Relaxed structures from a DFT study of Te on Se's site in MoSe2 (P63/mmc)

They can include metastable forms and reference structures, such as a clean host or a free molecule. Learned potentials proposed many of the starting structures, and made any amorphous part.

A periodic cell (Mo18Se35Te), relaxed in r2SCAN+rVV10:
54
Lattice="9.916 0 0 4.958 8.5875 0 0 0 13.0926" pbc="T T T"
Se 1.654 0.954 1.61
Se 4.961 0.952 1.607
Se 8.268 0.954 1.61
Se 3.309 3.816 1.607
Se 6.613 3.816 1.607
Se 9.92 3.813 1.61
Se 4.96 6.677 1.607
Se 8.267 6.678 1.606
Se 11.571 6.678 1.607
Mo 3.305 1.903 3.264
Mo 6.606 1.903 3.264
Mo 9.914 1.901 3.272
Mo 4.957 4.765 3.266
Mo 8.259 4.765 3.264
Mo 11.569 4.765 3.264
Mo 6.609 7.624 3.263
Mo 9.914 7.627 3.266
Mo 13.219 7.624 3.264
Se 1.662 0.947 4.92
Se 8.259 0.948 4.92
Se 4.961 0.953 4.923
Se 3.31 3.815 4.924
Se 6.613 3.816 4.923
Se 9.919 3.822 4.919
Se 4.962 6.676 4.923
Se 8.266 6.677 4.922
Se 11.572 6.677 4.923
Te 9.919 1.906 7.947
Se 3.321 1.904 8.172
Se 6.593 1.905 8.172
Se 4.957 4.767 8.173
Se 8.25 4.785 8.174
Se 11.577 4.783 8.172
Se 6.62 7.609 8.175
Se 9.913 7.629 8.185
Se 13.211 7.613 8.172
Mo 1.684 0.937 9.826
Mo 8.245 0.942 9.825
Mo 4.963 0.956 9.84
Mo 3.31 3.817 9.831
Mo 6.612 3.818 9.831
Mo 9.919 3.85 9.825
Mo 4.961 6.678 9.831
Mo 8.267 6.679 9.844
Mo 11.574 6.679 9.841
Se 9.917 1.905 11.444
Se 3.305 1.907 11.493
Se 6.611 1.907 11.493
Se 4.955 4.766 11.489
Se 8.258 4.764 11.494
Se 11.572 4.765 11.493
Se 6.605 7.625 11.495
Se 9.917 7.629 11.498
Se 13.224 7.628 11.493

A periodic cell (Mo38Se75Te), relaxed in r2SCAN+rVV10:
114
Lattice="-11.5687 -8.5875 0 -13.2214 5.725 0 -6.6107 0 -13.0926" pbc="T T T"
Se -16.528 -7.635 -11.482
Se -24.791 -4.772 -11.484
Se -21.488 -4.771 -11.486
Se -18.18 -4.772 -11.483
Se -14.873 -4.771 -11.485
Se -26.441 -1.91 -11.484
Se -23.138 -1.909 -11.482
Se -19.834 -1.907 -11.484
Se -16.527 -1.907 -11.484
Se -13.222 -1.909 -11.482
Se -9.919 -1.911 -11.483
Se -24.791 0.953 -11.482
Se -21.486 0.953 -11.481
Se -18.18 0.952 -11.482
Se -14.874 0.953 -11.483
Se -11.573 0.953 -11.485
Se -8.264 0.953 -11.483
Se -19.833 3.813 -11.485
Se -16.526 3.813 -11.484
Mo -18.18 -6.68 -9.822
Mo -14.871 -6.678 -9.827
Mo -26.443 -3.817 -9.823
Mo -23.139 -3.817 -9.823
Mo -19.836 -3.815 -9.827
Mo -16.524 -3.815 -9.827
Mo -13.221 -3.816 -9.822
Mo -24.79 -0.955 -9.822
Mo -21.486 -0.955 -9.821
Mo -18.18 -0.955 -9.822
Mo -14.874 -0.954 -9.822
Mo -11.569 -0.954 -9.823
Mo -8.264 -0.959 -9.826
Mo -23.138 1.907 -9.821
Mo -19.833 1.906 -9.822
Mo -16.527 1.907 -9.822
Mo -13.223 1.908 -9.822
Mo -9.92 1.909 -9.827
Mo -18.18 4.766 -9.827
Se -16.519 -7.639 -8.173
Se -21.487 -4.771 -8.164
Se -18.18 -4.762 -8.173
Se -14.874 -4.771 -8.164
Se -11.569 -4.772 -8.161
Se -26.443 -1.909 -8.163
Se -23.139 -1.91 -8.161
Se -19.834 -1.909 -8.163
Se -16.526 -1.909 -8.163
Se -13.222 -1.909 -8.162
Se -9.917 -1.91 -8.163
Se -8.272 0.949 -8.173
Se -21.486 0.953 -8.161
Se -18.18 0.952 -8.161
Se -14.874 0.953 -8.161
Se -11.57 0.954 -8.163
Se -19.833 3.814 -8.164
Se -16.527 3.814 -8.163
Se -13.223 3.816 -8.162
Te -18.18 -6.679 -5.136
Se -14.85 -6.678 -4.919
Se -11.565 -6.679 -4.916
Se -23.142 -3.813 -4.916
Se -19.846 -3.795 -4.919
Se -16.513 -3.795 -4.919
Se -13.216 -3.814 -4.916
Se -9.918 -3.819 -4.915
Se -21.486 -0.951 -4.915
Se -18.179 -0.951 -4.913
Se -14.872 -0.95 -4.914
Se -11.572 -0.955 -4.913
Se -8.275 -0.976 -4.918
Se -4.948 -0.977 -4.918
Se -19.833 1.903 -4.915
Se -16.525 1.905 -4.914
Se -13.226 1.909 -4.914
Se -9.941 1.911 -4.918
Se -14.873 4.769 -4.913
Mo -13.214 -7.634 -3.252
Mo -21.491 -4.767 -3.258
Mo -14.869 -4.768 -3.259
Mo -11.568 -4.773 -3.254
Mo -8.266 -4.772 -3.254
Mo -18.179 -4.737 -3.265
Mo -23.137 -1.907 -3.254
Mo -19.835 -1.901 -3.252
Mo -16.523 -1.901 -3.252
Mo -13.222 -1.908 -3.254
Mo -9.922 -1.915 -3.252
Mo -6.612 -1.915 -3.258
Mo -8.295 0.936 -3.263
Mo -4.929 0.937 -3.265
Mo -18.18 0.953 -3.254
Mo -14.875 0.954 -3.252
Mo -11.578 0.954 -3.252
Mo -16.523 3.81 -3.252
Mo -13.223 3.817 -3.254
Se -14.869 -6.676 -1.597
Se -11.566 -6.678 -1.592
Se -23.138 -3.815 -1.595
Se -19.837 -3.813 -1.596
Se -16.522 -3.813 -1.597
Se -13.221 -3.817 -1.595
Se -9.918 -3.819 -1.592
Se -6.612 -3.817 -1.595
Se -21.486 -0.951 -1.592
Se -18.179 -0.952 -1.593
Se -14.871 -0.952 -1.592
Se -11.571 -0.955 -1.593
Se -8.265 -0.96 -1.595
Se -4.959 -0.96 -1.596
Se -16.527 1.906 -1.592
Se -13.224 1.91 -1.592
Se -9.922 1.912 -1.596
Se -6.611 1.908 -1.646
Se -14.873 4.771 -1.593

A periodic cell (Mo18Se35Te), relaxed in HSE06:
54
Lattice="9.916 0 0 4.958 8.5875 0 0 0 13.0926" pbc="T T T"
Se 1.653 0.953 1.631
Se 4.959 0.951 1.629
Se 8.267 0.953 1.631
Se 3.308 3.815 1.629
Se 6.612 3.815 1.628
Se 9.918 3.812 1.631
Se 4.959 6.676 1.628
Se 8.266 6.676 1.628
Se 11.57 6.677 1.629
Mo 3.305 1.903 3.264
Mo 6.606 1.904 3.264
Mo 9.914 1.902 3.272
Mo 4.957 4.765 3.266
Mo 8.26 4.765 3.264
Mo 11.569 4.765 3.264
Mo 6.609 7.625 3.263
Mo 9.914 7.627 3.266
Mo 13.219 7.624 3.264
Se 1.661 0.946 4.899
Se 8.257 0.947 4.898
Se 4.96 0.952 4.901
Se 3.309 3.815 4.902
Se 6.611 3.815 4.902
Se 9.917 3.821 4.898
Se 4.961 6.675 4.902
Se 8.265 6.676 4.901
Se 11.571 6.676 4.902
Te 9.92 1.907 7.968
Se 3.323 1.905 8.194
Se 6.594 1.906 8.194
Se 4.958 4.768 8.194
Se 8.251 4.786 8.196
Se 11.578 4.784 8.194
Se 6.621 7.61 8.197
Se 9.915 7.63 8.206
Se 13.213 7.614 8.194
Mo 1.684 0.937 9.826
Mo 8.244 0.942 9.825
Mo 4.963 0.956 9.84
Mo 3.31 3.817 9.831
Mo 6.612 3.818 9.831
Mo 9.919 3.85 9.825
Mo 4.961 6.677 9.831
Mo 8.267 6.679 9.844
Mo 11.574 6.679 9.841
Se 9.918 1.906 11.422
Se 3.307 1.908 11.472
Se 6.612 1.909 11.472
Se 4.957 4.767 11.467
Se 8.259 4.765 11.473
Se 11.573 4.766 11.471
Se 6.606 7.625 11.473
Se 9.918 7.63 11.477
Se 13.225 7.628 11.472

A periodic cell (Mo18Se35Te), relaxed in DD-RSH-CAM:
54
Lattice="9.916 0 0 4.958 8.5875 0 0 0 13.0926" pbc="T T T"
Se 1.653 0.953 1.63
Se 4.959 0.952 1.628
Se 8.267 0.953 1.631
Se 3.308 3.815 1.628
Se 6.612 3.815 1.627
Se 9.919 3.812 1.631
Se 4.959 6.676 1.627
Se 8.266 6.677 1.627
Se 11.57 6.677 1.628
Mo 3.305 1.903 3.264
Mo 6.606 1.903 3.264
Mo 9.914 1.901 3.272
Mo 4.957 4.765 3.266
Mo 8.259 4.765 3.264
Mo 11.569 4.765 3.264
Mo 6.609 7.624 3.263
Mo 9.914 7.627 3.266
Mo 13.219 7.624 3.264
Se 1.661 0.947 4.899
Se 8.258 0.947 4.899
Se 4.96 0.952 4.902
Se 3.309 3.815 4.903
Se 6.612 3.815 4.903
Se 9.918 3.821 4.899
Se 4.961 6.675 4.902
Se 8.265 6.676 4.901
Se 11.571 6.676 4.902
Te 9.92 1.907 7.968
Se 3.322 1.905 8.193
Se 6.594 1.906 8.193
Se 4.958 4.768 8.194
Se 8.251 4.786 8.195
Se 11.578 4.784 8.193
Se 6.621 7.61 8.196
Se 9.914 7.63 8.206
Se 13.212 7.614 8.193
Mo 1.684 0.937 9.826
Mo 8.244 0.942 9.825
Mo 4.963 0.956 9.84
Mo 3.31 3.817 9.831
Mo 6.612 3.818 9.831
Mo 9.919 3.85 9.825
Mo 4.961 6.677 9.831
Mo 8.267 6.679 9.844
Mo 11.574 6.679 9.841
Se 9.918 1.906 11.423
Se 3.306 1.908 11.472
Se 6.612 1.908 11.472
Se 4.956 4.766 11.468
Se 8.259 4.764 11.474
Se 11.573 4.766 11.472
Se 6.606 7.625 11.474
Se 9.918 7.63 11.477
Se 13.225 7.628 11.472
